Computed values

Ti5Al2C2N (R-3m, No. 166); LDA; D(E) averaged from about 0.2 eV below to about 0.2 eV above E_F: 0.411 states/eV per atom
AgInTe2 (I-42d, No. 122), biaxial ε_∥ = +1%, (100) plane; HSE06; theoretical energy band gap: 1.0 eV [expt.: unstrained AgInTe2 (I-42d): band gap = 0.96 eV]
Fe2Co2Pd3 (R3m, No. 160), biaxial ε_∥ = +1.6%, (0001) plane; HSE06; D(E) averaged from about 0.2 eV below to about 0.2 eV above E_F: 0.389 states/eV per atom; degree of spin polarisation around E_F: -40.66 %; largest atomic spin magnetic moment: 3.389 μ_B
Ag8In3Sn (R3m, No. 160); PET-MAD-S 1.6 (machine-learned potential); V/N: 20 Å3/atom
NiPbH6 (R-3m, No. 166), biaxial ε_∥ = +2.4%, (10-10) plane; PBEsol; E_strain: 2.475 meV atom⁻¹; mean in-plane normal stress in the tension-positive convention: 1.969 GPa
Cs3RbF4 (Im-3m); LDA; theoretical energy band gap: 5.9 eV
H4GeNI3 (R3); rev-vdW-DF2 (remark: doubtful: it relaxed to a cell whose proportions differ from the given one's by over 8%); theoretical energy band gap: 1.0 eV
VMo2TaTe8 (P3m1, No. 156); r²SCAN+rVV10; crystal density: 7.573 g/cc; mean NN distance: 2.741 Å; a-axis lattice constant: 3.601 Å; cell length c: 28.20 Å; average distance from the Te site to its 3 nearest neighbors: 2.741 Å
CsMnVF6 (P312); EV93; largest atomic spin magnetic moment: 4.578 μ_B
H4GeNBr3 (R3, No. 146); OFR2; orientationally averaged effective hole mass (harmonic average): 0.460 m_e; 50th-percentile optical transition energy: 6.065 eV
BaGa2O4 (Pnma); SevenNet-0 (machine-learned potential); V/N: 13 Å3/atom
Ba2CoZnO2S2 (P3m1, No. 156), biaxial ε_∥ = +1.2%, (0001) plane; HSEsol; largest atomic spin magnetic moment: 2.590 μ_B
β-CsPbBr3, [001] axis strained uniaxially by -3%; HSE06; theoretical energy band gap: 2.5 eV
Pd2PtNi3 (R-3m); MACE-MPA-0 (machine-learned potential); V/N: 13 Å3/atom
CaB4O7 (Cmcm, No. 63); r2SCAN; G_Hill: 116.2 GPa; Young's modulus (Voigt–Reuss–Hill average): 291.3 GPa; polycrystalline Poisson's ratio ν (Hill average): 0.254; isotropic aggregate V_P: 10.40 km s⁻¹; transverse elastic wave velocity in the polycrystal: 5.971 km s⁻¹
Ag3AuIn8 (P422, No. 89); HSE06; D(E) averaged from about 0.4 eV below to about 0.4 eV above E_F: 0.316 states/eV per atom